Y<sub>3</sub>RuZn<sub>2</sub> (No. 123) was studied in r2SCAN, where its enthalpy of formation equals -0.41 eV per atom.
Within LDA, Sc<sub>2</sub>S<sub>2</sub>Se (No. 166) is found to have an effective mass of electrons of 0.64 m₀.
Within PBEsol, Sr2LuAsO6 (C2/m) is found to have a static dielectric constant ε<sub>0</sub> of 20.8.
Measurements on unstrained ZnS (15-layer polytype, R3m) find a volume of 19.85 Å³/atom (diffraction). 15R-ZnS (R3m) (+4.5% biaxial strain in the (0001) plane) was studied in LDA, where its mean atomic volume equals 19.9 Å³/atom.